Q: What does HSE06@PBE give for tetragonal HgGaSe2 (I-42m)?
A: The calculated Eg (direct) is 1.169 eV.

Q: What does GW (G0W0 from PBE) give for tetragonal ordered Cd0.5Zn0.5Te (P-4m2)?
A: The calculated Eg (direct) is 1.397 eV.

Q: What does mBJ give for orthorhombic ordered Mg0.6Zn0.4S (Immm) (-1% uniaxial strain along [010])?
A: The calculated Eg (direct) is 2.673 eV.

Q: What does PBE+U give for tetragonal Pb2HfTiO6 (P4mm)?
A: The calculated Eg (direct) is 2.848 eV.

Q: What does GW (G0W0 from PBE) give for wurtzite Si0.5Ge0.5?
A: The calculated Eg (direct) is 1.090 eV.

Task: estimate the PBE0 result for CdI2-type nickel(IV) oxide.
Answer: calculated Eg (direct) 3.150 eV

Q: What does hybrid DFT (HSE06) give for a nanosheet of MoTe2 (molybdenum(IV) telluride)?
A: The calculated Eg (direct) is 1.601 eV.

Q: What does HSE06@PBE give for rhombohedral InGaS3 (R3c) (remark: doubtful: the step to a band edge, which was taken from another method's bands, may not hold here)?
A: The calculated Eg (direct) is 1.073 eV.
In experiments on InGaS3 (P61), the band gap is 2.73 eV (imaging spectroscopic ellipsometry).

Task: estimate the HSE03 result for Pb3S2Se (C2/m) (+4.5% shear strain between [001] and [010]).
Answer: calculated Eg (direct) 0.766 eV

Task: estimate the r2SCAN0 result for monoclinic GeSi5 (C2/m) (-4.5% uniaxial strain along [010], other dimensions held).
Answer: calculated Eg (direct) 1.660 eV

Task: estimate the hybrid DFT (HSE06) result for wurtzite MgTe (P63mc).
Answer: calculated Eg (direct) 3.290 eV
Experimentally, it has a band gap of 3.49 eV (β, wurtzite, direct).

Task: estimate the DFT (PBE) result for rhombohedral PbNb2O6 (lead niobate) (R3) (+1.5% biaxial strain in the (0001) plane).
Answer: calculated Eg (direct) 2.637 eV

Task: estimate the HSE03 result for a nanosheet of Ge2PBr (-2% biaxial strain in its plane).
Answer: calculated Eg (direct) 1.657 eV

Q: What does DFT (PBEsol) give for orthorhombic GeSi2O6 (C222) (at 12 GPa)?
A: The calculated Eg (direct) is 4.786 eV.

Task: estimate the DFT (PBE) result for orthorhombic ZrO2 (zirconium(IV) oxide) (Pbcn) (+6.75% shear strain between [100] and [001]).
Answer: calculated Eg (direct) 3.639 eV
In experiments on unstrained ZrO2 (monoclinic, P21/c), the smallest direct gap is 5.3 eV (electron energy loss spectroscopy).

Q: What does GW (G0W0 from PBE) give for zincblende indium monophosphide (+2.4% shear strain between [110] and [001])?
A: The calculated Eg (direct) is 0.941 eV.
Experiment gives unstrained InP (zinc blende, F-43m) a band gap of 1.34 eV (300 K).

Task: estimate the TPSS result for cubic ordered Hf0.5Ti0.5O2 (F-43m).
Answer: calculated Eg (direct) 4.234 eV

Q: What does DFT (LDA) give for tetragonal ordered Ga0.5Sc0.5N (P-4m2)?
A: The calculated Eg (direct) is 2.880 eV.

Q: What does RPBE+D3 give for monoclinic ordered GaP0.5As0.5 (Pm)?
A: The calculated Eg (direct) is 1.218 eV.
In the lab, GaP0.5As0.5 (alloy, F-43m) shows a smallest direct gap of 2.04 eV (polycrystal, 1e+17 carriers per cm³, 300 K, electroreflectance).

Q: What does hybrid DFT (HSE06) give for orthorhombic ordered TlCl0.5I0.5 (Amm2)?
A: The calculated Eg (direct) is 2.349 eV.

Q: What does PBE0 give for wurtzite boron monophosphide (-0.5% biaxial strain in the (0001) plane)?
A: The calculated Eg (direct) is 4.426 eV.
Measurements on BP (F-43m) find a smallest direct gap of 4.25 eV (film, photo- and electroreflectance).

Task: estimate the revPBE result for orthorhombic ordered Si0.5Ge0.5O2 (Cmmm).
Answer: calculated Eg (direct) 2.128 eV

Q: What does HSE03 give for monoclinic Pb2ZrSnO6 (Pm) (on the lattice of Pb2ZrTiO6)?
A: The calculated Eg (direct) is 3.251 eV.

Q: What does DFT (LDA) give for orthorhombic ordered GeS0.5Se0.5 (Pmn2_1)?
A: The calculated Eg (direct) is 0.890 eV.
Experiment gives GeS0.5Se0.5 (alloy, Pnma) a smallest direct gap of 1.38 eV (polarised absorption and photoreflectance).

Task: estimate the PBE+D3(BJ) result for alpha-Al2O3 (R-3c).
Answer: calculated Eg (direct) 6.149 eV
In experiments on it, the band gap is 9.0 eV (α (corundum), approximate value).

Task: estimate the DFT (PBEsol) result for Pb2ZrTiO6 (R3m) (-1.6% biaxial strain in the (0001) plane).
Answer: calculated Eg (direct) 2.749 eV

Q: What does HSE06@PBE give for SnSi (F-43m) (-3% biaxial strain in the (111) plane)?
A: The calculated Eg (direct) is 1.348 eV.

Q: What does HSE06@PBE give for monoclinic Ga2AlAs3 (Cm)?
A: The calculated Eg (direct) is 1.522 eV.

Task: estimate the DFT (LDA) result for tetragonal MgSnO2 (P4mm).
Answer: calculated Eg (direct) 1.865 eV

Q: What does r2SCAN+D3(BJ) give for monoclinic ordered Hf0.5Zr0.5Cl4 (P2) (+1.5% biaxial strain in the (001) plane, other dimensions held)?
A: The calculated Eg (direct) is 4.041 eV.

Task: estimate the hybrid DFT (HSE06) result for cubic Pb2TiSiO6 (Fm-3m).
Answer: calculated Eg (direct) 3.161 eV

Q: What does PBE0 give for hexagonal MoSSe (P6_3mc) (+0.8% biaxial strain in the (0001) plane)?
A: The calculated Eg (direct) is 2.812 eV.